Calculated properties

Formula; Space group; Theory; Remark; Result; measured
MgIrH4; P4/mmm; DFT (r2SCAN); the magnetic order is undecided; "maximum on-site magnetic moment 0.25 μ_B; μ_0M_s 0.11 T; abs((N_↑ − N_↓)/(N_↑ + N_↓)) at EF 58 %; lowest energy among non-FM spin configurations, referenced to FM 1.6 meV per magnetic atom"; -
MnZn2As2; P-3m1; DFT (r2SCAN); -; "maximum on-site magnetic moment 4.41 μ_B; μ_0M_s 0.00 T; lowest energy among non-FM spin configurations, referenced to FM -31 meV per magnetic atom"; -
ScRu2Si2; Pbcm; DFT (r2SCAN); -; "maximum on-site magnetic moment 0.66 μ_B; μ_0M_s 0.00 T; abs((N_↑ − N_↓)/(N_↑ + N_↓)) at EF 0.0 %; lowest energy among non-FM spin configurations, referenced to FM -10 meV per magnetic atom"; -
SrNCl; C2/m; r2SCAN+rVV10; -; "maximum on-site magnetic moment 0.07 μ_B; μ_0M_s 0.04 T; abs((N_↑ − N_↓)/(N_↑ + N_↓)) at EF 43 %; lowest energy among non-FM spin configurations, referenced to FM 6.8 meV per magnetic atom"; -
Fe2AlSi; Fm-3m; DFT (r2SCAN); the magnetic order is undecided; "maximum on-site magnetic moment 0.20 μ_B; μ_0M_s 0.10 T; abs((N_↑ − N_↓)/(N_↑ + N_↓)) at EF 54 %; lowest energy among non-FM spin configurations, referenced to FM 3 meV per magnetic atom"; -
CaTi2S4; P-1; DFT (r2SCAN); -; "maximum on-site magnetic moment 0.70 μ_B; μ_0M_s 0.00 T; abs((N_↑ − N_↓)/(N_↑ + N_↓)) at EF 0.0 %; lowest energy among non-FM spin configurations, referenced to FM -11 meV per magnetic atom"; -
AuCd-type NbPt; -; DFT (r2SCAN); -; "maximum on-site magnetic moment 0.39 μ_B; μ_0M_s 0.00 T; abs((N_↑ − N_↓)/(N_↑ + N_↓)) at EF 0.0 %; lowest energy among non-FM spin configurations, referenced to FM -5 meV per magnetic atom"; -
TiOF; P4/mmm; r2SCAN+rVV10; the magnetic order is undecided; "maximum on-site magnetic moment 0.20 μ_B; μ_0M_s 0.00 T; abs((N_↑ − N_↓)/(N_↑ + N_↓)) at EF 0.0 %; lowest energy among non-FM spin configurations, referenced to FM -1 meV per magnetic atom"; -
ZrTi2Sb; P42/mmc; DFT (r2SCAN); -; "maximum on-site magnetic moment 0.78 μ_B; μ_0M_s 0.00 T; abs((N_↑ − N_↓)/(N_↑ + N_↓)) at EF 0.0 %; lowest energy among non-FM spin configurations, referenced to FM -10 meV per magnetic atom"; -
La2YbTh2; R-3m; DFT (r2SCAN); the magnetic order is undecided; "maximum on-site magnetic moment 0.11 μ_B; μ_0M_s 0.03 T; abs((N_↑ − N_↓)/(N_↑ + N_↓)) at EF 1 %; lowest energy among non-FM spin configurations, referenced to FM 3.3 meV per magnetic atom"; -
Ho3In; Pm-3m; DFT (r2SCAN); 4f moments left out; "maximum on-site magnetic moment 0.33 μ_B; μ_0M_s 0.15 T; abs((N_↑ − N_↓)/(N_↑ + N_↓)) at EF 40 %; lowest energy among non-FM spin configurations, referenced to FM 9 meV per magnetic atom"; -
CaY2Ge; R-3m; DFT (r2SCAN); -; "maximum on-site magnetic moment 0.10 μ_B; μ_0M_s 0.05 T; abs((N_↑ − N_↓)/(N_↑ + N_↓)) at EF 25 %; lowest energy among non-FM spin configurations, referenced to FM 26 meV per magnetic atom"; -
orthorhombic LaCrO3; -; DFT (r2SCAN); -; "maximum on-site magnetic moment 2.33 μ_B; μ_0M_s 0.00 T; lowest energy among non-FM spin configurations, referenced to FM -78 meV per magnetic atom"; ordered moment 2.8 μB (perovskite, for Cr)
Nb3ReCo2; P4/mmm; DFT (r2SCAN); -; "maximum on-site magnetic moment 1.73 μ_B; μ_0M_s 0.47 T; abs((N_↑ − N_↓)/(N_↑ + N_↓)) at EF 32 %; lowest energy among non-FM spin configurations, referenced to FM 6 meV per magnetic atom"; -
half-Heusler VNiSb; -; DFT (r2SCAN); -; "maximum on-site magnetic moment 1.91 μ_B; μ_0M_s 0.46 T; abs((N_↑ − N_↓)/(N_↑ + N_↓)) at EF 100 %; lowest energy among non-FM spin configurations, referenced to FM 41 meV per magnetic atom"; -
PbCr2S4; P2/m; r2SCAN+rVV10; -; "maximum on-site magnetic moment 2.79 μ_B; μ_0M_s 0.48 T; lowest energy among non-FM spin configurations, referenced to FM 6.2 meV per magnetic atom"; -
Y2Co2I; P63/mmc; r2SCAN+rVV10; -; "maximum on-site magnetic moment 1.68 μ_B; μ_0M_s 0.00 T; abs((N_↑ − N_↓)/(N_↑ + N_↓)) at EF 0.0 %; lowest energy among non-FM spin configurations, referenced to FM -5 meV per magnetic atom"; -
Ba2N; P-31m; DFT (r2SCAN); -; "maximum on-site magnetic moment 0.06 μ_B; μ_0M_s 0.04 T; abs((N_↑ − N_↓)/(N_↑ + N_↓)) at EF 99 %; lowest energy among non-FM spin configurations, referenced to FM 192 meV per magnetic atom"; -
LaFeN2; I-42d; r2SCAN+rVV10; -; "maximum on-site magnetic moment 3.18 μ_B; μ_0M_s 0.00 T; lowest energy among non-FM spin configurations, referenced to FM -465 meV per magnetic atom"; -
ε-FeO(OH); -; r2SCAN+U; -; "maximum on-site magnetic moment 3.92 μ_B; μ_0M_s 0.00 T; lowest energy among non-FM spin configurations, referenced to FM -192 meV per magnetic atom"; "FeO(OH) (Pnma): ordered moment 3.8 μB (powder, for Fe, quoted from Bocquet and Kennedy); FeO(OH) (goethite, Pnma): saturation magnetisation 0.0025 T (weak moment from uncompensated spins at vacancies)"
Ca2Ni(CN2)N; P4/mbm; r2SCAN+rVV10; -; "maximum on-site magnetic moment 0.73 μ_B; μ_0M_s 0.00 T; abs((N_↑ − N_↓)/(N_↑ + N_↓)) at EF 0.0 %; lowest energy among non-FM spin configurations, referenced to FM -5 meV per magnetic atom"; -
Cu2CrSnS4; I-42m; r2SCAN+rVV10; -; "maximum on-site magnetic moment 3.24 μ_B; μ_0M_s 0.00 T; abs((N_↑ − N_↓)/(N_↑ + N_↓)) at EF 0.0 %; lowest energy among non-FM spin configurations, referenced to FM -14 meV per magnetic atom"; -
Li6V9O8(PO4)4; P-3m1; r2SCAN+U; the magnetic order is undecided; "maximum on-site magnetic moment 2.15 μ_B; μ_0M_s 0.20 T; lowest energy among non-FM spin configurations, referenced to FM -161 meV per magnetic atom"; -
BS4; I41/amd; r2SCAN+rVV10; the magnetic order is undecided; "maximum on-site magnetic moment 0.09 μ_B; μ_0M_s 0.08 T; abs((N_↑ − N_↓)/(N_↑ + N_↓)) at EF 11 %; lowest energy among non-FM spin configurations, referenced to FM 0.0 meV per magnetic atom"; -
Ba7Mg26P7; P4/mmm; DFT (PBEsol); -; "maximum on-site magnetic moment 0.23 μ_B; μ_0M_s 0.00 T; abs((N_↑ − N_↓)/(N_↑ + N_↓)) at EF 5 %"; -
BaZnTh2N4; R-3m; r2SCAN+rVV10; -; "maximum on-site magnetic moment 0.17 μ_B; μ_0M_s 0.06 T; abs((N_↑ − N_↓)/(N_↑ + N_↓)) at EF 57 %; lowest energy among non-FM spin configurations, referenced to FM 12.9 meV per magnetic atom"; -
Ti2BeAl2; I4/mmm; DFT (r2SCAN); the magnetic order is undecided; "maximum on-site magnetic moment 0.37 μ_B; μ_0M_s 0.17 T; abs((N_↑ − N_↓)/(N_↑ + N_↓)) at EF 46 %; lowest energy among non-FM spin configurations, referenced to FM 3 meV per magnetic atom"; -
CuCoMn2O6; P1; r2SCAN+U; -; "maximum on-site magnetic moment 2.60 μ_B; μ_0M_s 0.24 T; lowest energy among non-FM spin configurations, referenced to FM -26 meV per magnetic atom"; -
LiNiH3; Cmcm; DFT (r2SCAN); -; "maximum on-site magnetic moment 0.37 μ_B; μ_0M_s 0.00 T; abs((N_↑ − N_↓)/(N_↑ + N_↓)) at EF 0.0 %; lowest energy among non-FM spin configurations, referenced to FM -7 meV per magnetic atom"; -
CaPaP2; I41/amd; DFT (r2SCAN); -; "maximum on-site magnetic moment 0.37 μ_B; μ_0M_s 0.00 T; abs((N_↑ − N_↓)/(N_↑ + N_↓)) at EF 0.0 %; lowest energy among non-FM spin configurations, referenced to FM -6.1 meV per magnetic atom"; -
Hf3Zr3ReSb2; P-62m; DFT (r2SCAN); the magnetic order is undecided; "maximum on-site magnetic moment 0.05 μ_B; μ_0M_s 0.02 T; abs((N_↑ − N_↓)/(N_↑ + N_↓)) at EF 23 %; lowest energy among non-FM spin configurations, referenced to FM 0.4 meV per magnetic atom"; -
ScSe; P-6m2; DFT (r2SCAN); -; "maximum on-site magnetic moment 0.46 μ_B; μ_0M_s 0.25 T; abs((N_↑ − N_↓)/(N_↑ + N_↓)) at EF 18 %; lowest energy among non-FM spin configurations, referenced to FM 41.7 meV per magnetic atom"; -